Calculated properties

compound	symmetry	case	method	remark	ionization potential (IP) [eV]	experimental value
wurtzite zinc oxide(101̄0) surface	No. 186	8.5 Å thick	DFT (PBEsol)	-	5.89	ionisation energy = 7.82 eV ((10-10) face)
zinc-blende gallium arsenide(110) surface	No. 216	4.1 Å thick	HSE06@PBE	-	5.62	ionisation energy = 5.47 eV ((110) face, 300 K, photoelectric threshold)
lanthanum lutetium nitride (LaLuN₂)	No. 123	(110)-oriented surface, 5.0 Å thick	DFT (PBEsol)	-	2.00	-
CaSrF4	R-3m	(11-20) surface, 4.0 Å film	RPBE+D3	-	6.97	-
silver indium chloride (AgInCl₄)	No. 12	2D sheet, layer count 1	PBE+D3(BJ)	-	6.56	-
InGaAlAs3	Imm2	(010) surface, 4.2 Å film	r2SCAN+D3(BJ)	-	5.42	-
BiSbTe₃	No. 160	2D sheet, 2-layer-thick film	optB86b-vdW	doubtful	4.94	-
β-silver aluminate(010) surface	-	10.3 Å thick	DFT (r2SCAN)	-	6.00	-
InAlO3	R3m	(11-20) surface, 9.7 Å film	WC	-	5.73	-
α-germanium telluride(112̄0) surface	-	6.3 Å thick	DFT-LDA	-	5.30	-
cadmium magnesium sulfide (Cd₂MgS₃)	No. 156	(112̄0)-oriented surface, 4.1 Å thick	DFT (PBEsol)	-	6.22	-
orthorhombic germanium selenide	-	2D sheet, layer count 1	r2SCAN+rVV10	-	4.60	GeSe (orthorhombic (GeS-type, Pnma)): ionisation energy = 5.47 eV (photoemission)
ClFHNa(112̄0) surface	No. 160	4.1 Å thick	PW91	-	7.37	-
In2NP	P3m1	(11-20) surface, 5.8 Å film	DFT-LDA	-	5.45	-
lanthanum gallate	-	film with its surfaces parallel to the (100) planes, ≈8 Å thick, O → Se substitution at the outermost O sites	SCAN	-	6.17	-
stishovite (SiO2)	P42/mnm	(001) surface, 6.7 Å film	PW91	-	6.83	SiO2 (amorphous): ionisation energy = 9.4 eV
ordered Mg₀.₅Zn₀.₅O(110) surface	No. 123	4.2 Å thick	PBE+D3	-	4.70	-
NaCl-type cesium iodide(001) surface	-	11.5 Å thick	DFT (r2SCAN)	-	5.70	CsI (Pm-3m): ionisation energy = 6.4 eV (photoemission threshold)
In2AlP3	P3m1	(11-20) surface, 8.2 Å film	hybrid DFT (HSE06)	-	5.87	-
ordered In₀.₅Ga₀.₅AlS₃(010) surface	No. 8	7.4 Å thick	DFT (PBE)	-	5.21	-
hafnia	No. 164	2D sheet, 3-layer-thick film	HSE06@PBE	-	9.05	-
antimony oxysulfide	No. 12	2D sheet, 2-layer-thick film	SCAN	-	5.46	-
HfGeO4	I41/a	(001) surface, 8.0 Å film	DFT (PBEsol)	-	7.38	-
Pt₂S₂SnTe₄	-	2D sheet	DFT (r2SCAN)	-	5.55	-
ferroelectric LiTaO3	R3c	(11-20) surface, 10.3 Å film	DFT (PBE)	-	6.69	-
InAlP2	P3m1	(11-20) surface, 4.0 Å film	hybrid DFT (HSE06)	-	6.25	-
LiSbSe₂	-	2D sheet	DFT (PBEsol)	-	4.62	-
boron nitride	No. 42	2D sheet, layer count 1	DFT-LDA	-	6.12	-
cotunnite-type barium fluoride(010) surface	-	8.2 Å thick	DFT (PBE)	-	6.86	-
potassium magnesium manganese fluoride (K₂MgMnF₆)	No. 12	(110)-oriented surface, 12.4 Å thick	HSE03	-	5.24	-
cubic silver(I) oxide(111) surface	No. 224	8.1 Å thick	PBE+D4	-	5.12	-
ilmenite-type zinc metastannate(0001) surface	No. 148	19.1 Å thick	PBEsol+D3(BJ)	-	6.88	-